DFT results

Ga3Al2As4P (Cm) by PET-OMAD-S (machine-learned potential) => atomic volume 22 A^3/atom
chalcopyrite CuAlS2 (I-42d) by PET-MAD-S 1.6 (machine-learned potential) => atomic volume 18 A^3/atom [measured: volume = 18.57 Å³/atom (diffraction)]
Ge2HfPt (Pmn2_1) by DFT-LDA => electronic density of states near the Fermi level (within about 0.2 eV) 0.392 states/eV per atom
C2HfSn (P-4m2) by DFT (PBE) => atomic volume 16 A^3/atom
InN5Sc4 (R-3m), Hf-on-Sc substitution (Hf_Sc) (site 1 of 2), 25% Hf substitution by DFT (r2SCAN) => lattice parameter along the a axis 3.214 Å, c lattice constant 39.22 Å, average bond length at the dopant site (6 nearest neighbors) 2.244 Å, per-atom volume change ΔV/V0 -0.134 %
MnO6Sr2Zr (P4/mmm) by PW91 (remark: not the ground state) => calculated band-gap energy 0.0 eV
anatase-type O2Sn, (110) facet, 4.3 Å thick film by DFT (PBE) => E_vac − E_CBM 4.7 eV [measured: O2Sn (P42/mnm): electron affinity = 4.9 eV]
Ga3In5N8 (P-4) by MACE-MPA-0 (machine-learned potential) => shear modulus (VRH average) 58.84 GPa, E_VRH 153.0 GPa, elastic modulus C11 177.6 GPa, elastic modulus C12 105.7 GPa, elastic modulus C13 104.2 GPa, elastic modulus C33 166.4 GPa
LiPd2Sn (Fm-3m), (110) facet, 9.0 Å thick film by RPBE => vacuum work function 4.1 eV
V2MoO8, Sn substituting for V (site 2 of 2) in a sheet, 1 in 6 by DFT (r2SCAN) (remark: doubtful) => ionisation energy 8.8 eV
PtS2 (P-3m1), sheet, 2-layer by DFT-LDA => ionisation energy 5.6 eV
α-GeTe (R3m), (11-20) facet, 4.2 Å thick film by HSE06@PBE => calculated band-gap energy 0.9 eV [measured: bulk GeTe (R3m): optical gap = 0.8 eV (crystalline, approximate absorption edge, probably Burstein-shifted above the true gap)]
HfTi2N3 (P-3m1), (10-10) surface, 7.9 Å film by r2SCAN+SOC => electronic density of states near the Fermi level (within about 0.2 eV) 0.417 states/eV per atom
CoMnPb (P6_3/mmc) by PET-OMat-S (machine-learned potential) => lowest zone-center optical phonon frequency (negative if imaginary) 53.29 cm-1
Al2Cu (P-3m1), (0001) surface, 12.4 Å film by DFT-LDA => vacuum work function 4.4 eV
YScInN3 (I4mm), (110) surface, 7.0 Å film by DFT-LDA => E_vac − E_CBM 3.2 eV
In2Ni3Sb2 (C2/m) by PET-OMat-S (machine-learned potential) (remark: without LO-TO splitting) => top zone-centre optical mode 239 cm-1
BiSbSe2Te (R3m), sheet, 2-layer by PBE+D3(BJ) => E_vac − E_CBM 4.7 eV
AsIRh (P3m1), sheet, 1L nanosheet by DFT-LDA (remark: doubtful) => vacuum work function 4.7 eV
BaTe4Th (C2/m), S-on-Te substitution (S_Te) (next to 1 Te), 1 out of 24 by DFT (r2SCAN) => electronic density of states near the Fermi level (within about 0.4 eV) 0.107 states/eV per atom
zinc-blende GaN (F-43m), (110) facet, 9.7 Å thick film by LAK => E_vac − E_CBM 4.1 eV [measured: GaN (P63mc): electron affinity = 4.1 eV (n-type)]
MgO, (110) film, ≈10 Å thick, Mg → Zn substitution at the outermost Mg sites by DFT (PBEsol) => average nearest-neighbor distance 2.061 Å, thickness between the outermost atoms 8.821 Å, first-neighbor distance from a substitutional site to the film's host atoms 2.053 Å
HfN2W (P-6m2) by DFT-LDA => electronic density of states near the Fermi level (within about 0.2 eV) 0.413 states/eV per atom, Fermi velocity averaged over the Fermi surface 5.895 10⁵ m/s
AuCu3OS (R3m), (11-20) surface, 6.6 Å film by DFT (PBE) => average nearest-neighbor distance 2.008 Å, separation of the film's two opposite outermost atomic planes 4.278 Å, closest atom–atom distance 1.923 Å